1. YIrSi3 (space group No. 107): r2SCAN meta-GGA Im ε_inter at ħω = 3 eV 17, Im ε_inter at ħω = 5 eV 8.1
2. KRhF4 (space group P21/c): r2SCAN meta-GGA ΔEf -2.27 eV/atom
3. MoMnRhGe (space group F-43m): r2SCAN meta-GGA mean atoms-in-molecules (AIM) charge on Mo 0.27 e, mean atoms-in-molecules (AIM) charge on Mn 0.58 e, mean atoms-in-molecules (AIM) charge on Rh -0.78 e, mean atoms-in-molecules (AIM) charge on Ge -0.08 e
4. manganese carbodiimide (MnCN2) (space group No. 166): GW (G₀W₀@r²SCAN) computed band gap 3.68 eV [measured: band gap 3.4 eV (powder, 295 K, N K-edge X-ray emission and absorption)]
5. Ag2InGeS4 (space group No. 82): r2SCAN meta-GGA bare Drude plasma energy 1.86 eV, minimum Drude plasma frequency over polarization directions 1.43 eV, first (lowest) plasmon energy 0.70 eV, interband absorption edge 1.21 eV, width of the transparent region above the plasmon frequency 0.51 eV, fraction of incident sunlight absorbed by an opaque specimen 77 %
6. SrIn (space group Pmma): r2SCAN meta-GGA worst-axis resistivity scaling figure of merit ρ0 × λ 37.1 ×10⁻¹⁶ Ω m²
7. PdAg2Au3 (space group Fddd): r2SCAN meta-GGA electronic density of states at the Fermi level N(EF) 0.26 per eV per atom
8. Y2Mg3Al2 (space group Cmmm): r2SCAN meta-GGA Im ε_inter at ħω = 0.5 eV 53, Im ε_inter at ħω = 0.75 eV 49, Im ε_inter at ħω = 1 eV 55, Im ε_inter at ħω = 1.25 eV 48, Im ε_inter at ħω = 1.5 eV 35, Im ε_inter at ħω = 2 eV 17
9. RbAgPtBr6 (space group No. 149): r²SCAN+rVV10 electron eff. mass (ab plane) 5.3 m0, electron effective mass along c 3.4 m0
10. Ca2Rh2ZnAl (space group Ibam): r2SCAN meta-GGA Im ε_inter at ħω = 0.5 eV 32, Im ε_inter at ħω = 0.75 eV 53, Im ε_inter at ħω = 1 eV 52, Im ε_inter at ħω = 1.25 eV 31, Im ε_inter at ħω = 1.5 eV 21, Im ε_inter at ħω = 2 eV 14
11. Hf2Mn3Ge4 (space group No. 69): r2SCAN meta-GGA shear modulus μ 101 GPa, elastic modulus (E) 244 GPa, Poisson's ratio 0.21, mass per unit volume 9.80 g/cm³, bulk modulus B 140 GPa, universal anisotropy index A^U 0.15
12. SrAg2Zn9 (space group R-3m): r2SCAN meta-GGA Ag 4d orbital occupancy per atom 9.9, occupied Ag 4d band centre relative to EF -4.89 eV, Zn 3d orbital occupancy per atom 10, occupied Zn 3d band centre relative to EF -7.84 eV
13. RbSnAs (space group No. 186): r²SCAN+rVV10 electron eff. mass (ab plane) 0.12 m0, electron effective mass along c 0.15 m0
14. HfNiAl (space group P-62m): r2SCAN meta-GGA Hf 5d contribution to N(EF) in states per eV per Hf atom 0.41, Ni 3d contribution to N(EF) in states per eV per Ni atom 0.24, Al 3p contribution to N(EF) in states per eV per Al atom 0.14
15. HfCo2Ir (space group No. 123): r2SCAN meta-GGA Hf 5d contribution to N(EF) in states per eV per Hf atom 0.28, Co 3d contribution to N(EF) in states per eV per Co atom 0.79, Ir 5d contribution to N(EF) in states per eV per Ir atom 0.39
16. lithium potassium tungstate (KLiWO4) (space group No. 9): r2SCAN meta-GGA r²SCAN bandgap excluding SOC 5.68 eV
17. Ca3Ag8 (space group No. 12): r2SCAN meta-GGA ΔEf -0.19 eV/atom
18. La2Cu3Ge5 (space group No. 72): r2SCAN meta-GGA bare Drude plasma energy 4.40 eV, minimum Drude plasma frequency over polarization directions 3.13 eV, first (lowest) plasmon energy 14.76 eV, localised surface plasmon Q factor (−ε1/ε2) for 633 nm light 0.11, fraction of incident sunlight absorbed by an opaque specimen 38 %, luminous transmittance of a 10 nm thick film 19 %
19. Cs2RbTiCl6 (space group C2/m): r²SCAN+U+rVV10 conduction-band effective mass 5.80 m0
20. Cs2Pb2O3 (space group No. 199): r²SCAN+rVV10 Pb–O nearest-neighbor distance 2.17 Å, Cs–O nearest-neighbor distance 3.13 Å
21. Cu2NiTaO6 (space group No. 1): HSE06 hybrid DFT computed lowest direct bandgap 1.77 eV, computed fundamental gap including spin–orbit effects 1.70 eV
22. In4HfTe4 (space group No. 148): r²SCAN+rVV10 Hf–Te nearest-neighbor distance 2.86 Å, In–Te nearest-neighbor distance 3.09 Å
23. Zr5Re24 (space group No. 217): r2SCAN meta-GGA shear modulus μ 105 GPa, elastic modulus (E) 283 GPa, Poisson's ratio 0.35, mass per unit volume 17.7 g/cm³, bulk modulus B 316 GPa, universal anisotropy index A^U 0.16
24. beta-NbPt3: r2SCAN meta-GGA Nb 4d contribution to N(EF) in states per eV per Nb atom 0.69, Pt 5d contribution to N(EF) in states per eV per Pt atom 0.23
25. Nd3Pt7Sb4 (space group No. 12): r2SCAN meta-GGA mean atoms-in-molecules (AIM) charge on Nd 1.70 e, mean atoms-in-molecules (AIM) charge on Pt -0.90 e, mean atoms-in-molecules (AIM) charge on Sb 0.31 e
26. Ta4NbS8 (space group No. 194): r2SCAN meta-GGA shear modulus μ 68.1 GPa, elastic modulus (E) 165 GPa, Poisson's ratio 0.21, mass per unit volume 7.33 g/cm³, bulk modulus B 94.2 GPa, universal anisotropy index A^U 0.19
27. LiInSiF6 (space group No. 149): r2SCAN meta-GGA Li-site Vzz 0.031 ×10²¹ V/m², ηQ(Li) 0.00, unsigned quadrupole coupling constant (QCC) of Li 0.030 MHz, highest-frequency Li NQR line 0.015 MHz, In-site Vzz -3.53 ×10²¹ V/m², ηQ(In) 0.00
28. C15H18O2 (space group No. 2): r²SCAN+rVV10 VB1–VB2 splitting 0.00 eV
29. Y3Ag (space group No. 62): r2SCAN meta-GGA magnetization M 0.00 Bohr magnetons per atom
30. Cu3Zn3Ga (space group No. 65): r2SCAN meta-GGA Im ε_inter at ħω = 0.5 eV 121, Im ε_inter at ħω = 0.75 eV 44, Im ε_inter at ħω = 1 eV 22, Im ε_inter at ħω = 1.25 eV 11, Im ε_inter at ħω = 1.5 eV 6.6, Im ε_inter at ħω = 2 eV 7.0
31. Tl2PdBrCl3 (space group Amm2): r²SCAN+rVV10 DOS effective mass md* of the conduction band 1.0 m0, effective density of states in the conduction band at room temperature 2.7e+19 per cm³, energy separation to the next conduction band 2.80 eV, effective hole mass 0.58 m0, mdh* 0.56 m0, effective valence band density of states (300 K) 1.1e+19 per cm³
32. CaMgAu (space group No. 189): r2SCAN meta-GGA CIE L* 88, CIE 1976 a* coordinate -2, CIELAB b* (+ yellow, − blue) 5, C* value in CIELAB color space 5